Q: What does HSE06 hybrid DFT give for tetragonal TaPb<sub>2</sub>FeO<sub>6</sub> in I4/m (remark: not the ground state; doubtful: it includes the strain energy of another functional's geometry)?
A: The formation energy is -1.92 eV/atom.

Q: What does DFT (PBEsol) give for rhombohedral VCrF<sub>6</sub> in R-3?
A: The largest spin moment on one atom is 2.908 μB.

Task: estimate the DFT (PBEsol) result for monoclinic ZnPbMg<sub>2</sub>Te<sub>4</sub> in Cm.
Answer: formation energy -0.51 eV/atom

Task: estimate the rSCAN result for tetragonal AlNaSiTe<sub>4</sub> in I-4.
Answer: formation energy -0.50 eV/atom

Task: estimate the DFT (PBEsol) result for CdGeP<sub>2</sub> chalcopyrite ((110) biaxial strain, ε<sub>∥</sub> = +2.4%, ε<sub>⊥</sub> = 0).
Answer: median energy of the optical transitions 3.220 eV, energy relative to the unstrained cell 12.93 meV/atom and mean in-plane stress, positive in tension 3.795 GPa

Task: estimate the DFT (PBEsol) result for monoclinic Sn<sub>4</sub>MgSr<sub>3</sub>Ba<sub>4</sub> in Pm.
Answer: volume 37.6 Å³/atom

Task: estimate the PET-MAD-S 1.6+D3(BJ) (machine-learned potential) result for C5H5I3GaN in P21/c.
Answer: bulk modulus 8 GPa

Q: What does DFT (PBEsol) give for tetragonal Bi<sub>2</sub>MgEu in I4/mmm?
A: The volume is 28.8 Å³/atom.

Task: estimate the r2SCAN meta-GGA result for Li4RhO4 in I4/m (remark: doubtful).
Answer: mean electron effective mass 3.70 m_e

Q: What does HSE06 hybrid DFT give for SrCuIn3 in I4mm?
A: The bulk modulus is 48 GPa.

Q: What does SevenNet-0 (machine-learned potential) give for rhombohedral Mo<sub>8</sub>TaZr<sub>3</sub> in R3m?
A: The formation energy is -0.21 eV/atom.

Task: estimate the r2SCAN meta-GGA result for monoclinic MgGeO<sub>3</sub> in P2<sub>1</sub>/m (under uniaxial strain of -1.5% in the [010] direction).
Answer: calculated band gap 4.09 eV
In experiments on unstrained MgGeO3 (Pbca), the optical gap is 5.68 eV (polycrystal, 295 K, diffuse reflectance).

Q: What does HSE06 hybrid DFT give for monoclinic Ba<sub>2</sub>GeSe<sub>2</sub>S<sub>2</sub> in P2<sub>1</sub>/m?
A: The calculated smallest direct gap is 2.909 eV.

Q: What does DFT (PBEsol) give for monoclinic Al<sub>4</sub>CuAu<sub>2</sub> in C2/m (under an applied pressure of 1 GPa)?
A: The volume is 16.6 Å³/atom.

Q: What does DFT (PBEsol) give for orthorhombic Sn<sub>3</sub>Cu<sub>2</sub>AuPd<sub>6</sub> in Pmmm (-0.75% (010) biaxial strain) (remark: without LO-TO splitting)?
A: The highest zone-center phonon frequency is 207 cm-1.

Task: estimate the DFT (PBEsol) result for monoclinic Pd<sub>4</sub>VTi in C2/m.
Answer: lattice constant a 4.639 Å, lattice constant b 8.318 Å, lattice constant c 4.639 Å, density 10.17 g/cm³, mean distance to the nearest neighbour 2.682 Å and β of the conventional cell 106.9 °

Task: estimate the r2SCAN meta-GGA result for tetragonal PbSr<sub>4</sub>S<sub>5</sub> in I4/m.
Answer: hole mass (harmonic mean over directions) 0.461 m_e

Q: What does DFT-LDA give for monoclinic AlCuRu<sub>2</sub> in P2/m?
A: The volume is 12.8 Å³/atom.

Q: What does r2SCAN meta-GGA give for tetragonal ordered Cd<sub>0.2</sub>Zn<sub>0.8</sub>Se in I-4m2?
A: The volume is 23.9 Å³/atom.

Q: What does r²SCAN+rVV10 give for monoclinic GaCoLuO<sub>4</sub> in Cm?
A: The mean electron effective mass is 0.39 m_e.

Task: estimate the PET-OMAD-S (machine-learned potential) result for orthorhombic Al<sub>3</sub>Ni in Pmmm (-1.6% (010) biaxial strain).
Answer: volume 13.5 Å³/atom

Q: What does r2SCAN meta-GGA give for TiNiAl6 in C2/m?
A: The density of states within about 0.2 eV of the Fermi level is 0.372 states/eV per atom.

Task: estimate the MS-B86bl result for hexagonal Sc<sub>2</sub>O in P6<sub>3</sub>mc.
Answer: density of states within about 0.2 eV of the Fermi level 0.928 states/eV per atom

Task: estimate the LAK result for rhombohedral Sn<sub>3</sub>TiS<sub>7</sub>Se in R3m (remark: doubtful: it includes the strain energy of another functional's geometry).
Answer: formation energy -0.69 eV/atom